* trigonal Ta2CuCS2 [P3m1]: PBEsol bulk modulus 179 GPa
* hexagonal ZrCo7 intermetallic [P-6m2]: PBEsol bulk modulus 205 GPa
* hcp Ar [P63/mmc]: rVV10 bulk modulus 5 GPa; vs measured: Ar (solid, Fm-3m): bulk modulus = 2.7 GPa (temperature above 0 K)
* Mo2N [P-31m]: PBEsol bulk modulus 323 GPa; vs measured: Mo2N (phase not stated): bulk modulus = 301 GPa
* orthorhombic FeGaAl intermetallic [Pmmm]: MACE-MPA-0 (machine-learned potential) bulk modulus 110 GPa
* tetragonal yttrium cobalt carbide (YCoC) [P42/mmc]: r²SCAN bulk modulus 127 GPa
* rhombohedral Al6N5Sb [R3]: HSE06 bulk modulus 152 GPa
* NpPt2Ge2 [I4/mmm]: MACE-MPA-0 (machine-learned potential) (remark: not the ground state) bulk modulus 120 GPa
* cubic silver cobalt manganese selenide (AgCo4MnSe8) [F-43m]: PET-OMat-S (machine-learned potential) bulk modulus 75 GPa
* cubic Sc2GeO4 [Fd-3m]: PBEsol (remark: doubtful: the cell is unstable against strain in DFT) bulk modulus 141 GPa
* tetragonal hafnium silicide (Hf2Si) [I4/mcm]: PBEsol bulk modulus 149 GPa
* cubic SrGeS3 [Pm-3m]: PBEsol bulk modulus 69 GPa
* orthorhombic cadmium lead arsenide (CdPbAs2) [Ama2]: MACE-MPA-0 (machine-learned potential) bulk modulus 45 GPa
* Ga2In4AsSb5 [Pmm2]: r²SCAN bulk modulus 47 GPa
* monoclinic lithium zinc indium selenide (LiZnInSe3) [Cm]: MACE-MPA-0+D3(BJ) (machine-learned potential) bulk modulus 45 GPa
* rhombohedral cesium sodium arsenide (CsNa2As) [R3m]: MACE-MPA-0 (machine-learned potential) bulk modulus 12 GPa
* Cd3Hg2Se4Te [R3m]: PET-OMAD-S+D3(BJ) (machine-learned potential) bulk modulus 53 GPa
* monoclinic C4H6N2Se3 [P21/c]: rVV10 bulk modulus 12 GPa
* hexagonal YZn2Al intermetallic [P63/mmc], in the unit cell of YPd2Al: PET-MAD-S 1.6 (machine-learned potential) bulk modulus 69 GPa
* tetragonal Re3FePdNi3 intermetallic [P4mm]: SevenNet-l3i5 (machine-learned potential) bulk modulus 292 GPa
* L12 Cu3Au [Pm-3m]: PBEsol bulk modulus 168 GPa; vs measured: bulk modulus = 152 GPa
* tetragonal Pd2CuSn intermetallic [P4/mmm]: HSE06 bulk modulus 148 GPa
* orthorhombic K2Al2O2TeS [Pmm2]: SevenNet-0 (machine-learned potential) bulk modulus 38 GPa
* orthorhombic ordered Mo2Si0.5Ge0.5 [Pmc21]: PBEsol bulk modulus 228 GPa